{"formula": "CaIrO3-type Ga2O3", "sg": "Cmcm", "xc": "DFT-PBE", "ΔHf [eV atom⁻¹]": -1.57, "expt.": "Ga2O3 (C2/m): formation enthalpy -1080 kJ/mol (298 K)"}
{"formula": "KTiPBr", "sg": "R3m", "xc": "DFT-PBEsol", "ΔHf [eV atom⁻¹]": -0.93}
{"formula": "BaCoC2O6", "sg": "C2/m", "xc": "PBE+U", "ΔHf [eV atom⁻¹]": -2.17}
{"formula": "In-Sn compound InSn3", "sg": "Fm-3m", "xc": "revPBE", "remark": "doubtful: it includes the strain energy of another functional's geometry", "ΔHf [eV atom⁻¹]": 0.11}
{"formula": "InGa3As4", "sg": "P-4m2", "xc": "PBE+D3(BJ)", "remark": "doubtful: it includes the strain energy of another functional's geometry", "ΔHf [eV atom⁻¹]": -0.28}
{"formula": "Ba2CuTe3 (barium copper telluride)", "sg": "P-6", "xc": "DFT-r2SCAN", "ΔHf [eV atom⁻¹]": -0.99}
{"formula": "Hf2Se3Te", "sg": "P-3m1", "case": "P-3m1-ordered, unlike-pair fraction 25%", "xc": "PBE+D3(BJ)", "ΔHf [eV atom⁻¹]": -1.20}
{"formula": "NaCoZr2H11 (sodium cobalt zirconium hydride)", "sg": "C2/m", "xc": "DFT-PBE", "ΔHf [eV atom⁻¹]": -0.10}
{"formula": "cubic Laves phase LaAl2", "sg": "Fd-3m", "xc": "DFT-r2SCAN", "ΔHf [eV atom⁻¹]": -0.55, "expt.": "formation enthalpy -150.7 kJ/mol"}
{"formula": "GeBi2SeTe3", "sg": "R3m", "xc": "rev-vdW-DF2", "ΔHf [eV atom⁻¹]": -0.21}
{"formula": "NbSnReWS8", "sg": "Pmm2", "xc": "PET-OMat-S (machine-learned potential)", "remark": "doubtful: it includes the strain energy of another functional's geometry", "ΔHf [eV atom⁻¹]": -0.45}
{"formula": "NbSTe", "sg": "P63mc", "xc": "SCAN", "remark": "doubtful: it includes the strain energy of another functional's geometry", "ΔHf [eV atom⁻¹]": -0.83}
{"formula": "ZrNiSi2 (zirconium nickel silicide)", "sg": "P4/mmm", "xc": "DFT-PBE", "ΔHf [eV atom⁻¹]": -0.48}
{"formula": "Ge5SiN8", "sg": "I-4", "xc": "DFT-PBE", "remark": "doubtful: it includes the strain energy of another functional's geometry", "ΔHf [eV atom⁻¹]": -0.08}
{"formula": "Ga6Al2N7P", "sg": "Cm", "xc": "PET-OMat-S (machine-learned potential)", "ΔHf [eV atom⁻¹]": -0.61}
{"formula": "cubic FeBiO3", "xc": "DFT (LDA)", "remark": "doubtful: it includes the strain energy of another functional's geometry", "ΔHf [eV atom⁻¹]": -1.36}
{"formula": "BaPbZr2O6 (barium lead zirconium oxide)", "sg": "P4/mmm", "xc": "DFT-PBE", "remark": "doubtful: it includes the strain energy of another functional's geometry", "ΔHf [eV atom⁻¹]": -2.86}
{"formula": "WTaC2 (tungsten tantalum carbide)", "sg": "R-3m", "xc": "PET-OMat-S (machine-learned potential)", "ΔHf [eV atom⁻¹]": -0.19}
{"formula": "HfV2Si6 (hafnium vanadium silicide)", "sg": "C222", "xc": "DFT-PBEsol", "ΔHf [eV atom⁻¹]": -0.54}
{"formula": "TaV2 Laves phase", "sg": "Fd-3m", "xc": "DFT-r2SCAN", "remark": "doubtful: it includes the strain energy of another functional's geometry", "ΔHf [eV atom⁻¹]": -0.12}
{"formula": "Mg5S3SeTe", "sg": "Imm2", "xc": "DFT-PBE", "ΔHf [eV atom⁻¹]": -1.25}
{"formula": "Pb2BiNbO6", "sg": "Pmm2", "xc": "DFT (LDA)", "ΔHf [eV atom⁻¹]": -1.93}
{"formula": "Pt3NiSiGe3", "sg": "Pm", "xc": "PET-OMat-S (machine-learned potential)", "ΔHf [eV atom⁻¹]": -0.46}
{"formula": "Pt-Tl-Zn compound Pt2TlZn", "sg": "P4/mmm", "xc": "PET-OMat-S (machine-learned potential)", "ΔHf [eV atom⁻¹]": -0.19}
{"formula": "TaWCN", "sg": "R3m", "xc": "DFT (LDA)", "ΔHf [eV atom⁻¹]": -0.54}
{"formula": "YAl5N6 (yttrium aluminum nitride)", "sg": "R32", "xc": "PET-OMAD-S+D3(BJ) (machine-learned potential)", "ΔHf [eV atom⁻¹]": -1.42}
{"formula": "TiHf2TaSi4", "sg": "Pmmm", "xc": "DFT-PBE", "ΔHf [eV atom⁻¹]": -0.41}
{"formula": "HfPdS4", "sg": "P2/m", "xc": "DFT (LDA)", "remark": "doubtful: it includes the strain energy of another functional's geometry", "ΔHf [eV atom⁻¹]": -0.94}
{"formula": "β-InSe", "xc": "PET-OMat-S (machine-learned potential)", "remark": "doubtful: it includes the strain energy of another functional's geometry", "ΔHf [eV atom⁻¹]": -0.52, "expt.": "InSe (R3m): formation enthalpy -118 kJ/mol (powder, 298 K, standard enthalpy from Barin's thermochemical tables)"}
{"formula": "Hf6TaB7 (hafnium tantalum boride)", "sg": "C2/m", "xc": "DFT-PBE", "ΔHf [eV atom⁻¹]": -0.46}
{"formula": "SnCl3 (tin chloride)", "sg": "P-31m", "xc": "rSCAN", "remark": "doubtful: it includes the strain energy of another functional's geometry", "ΔHf [eV atom⁻¹]": -0.96}
{"formula": "PtGe2 (platinum germanide)", "sg": "Cmce", "xc": "DFT-r2SCAN", "ΔHf [eV atom⁻¹]": -0.25}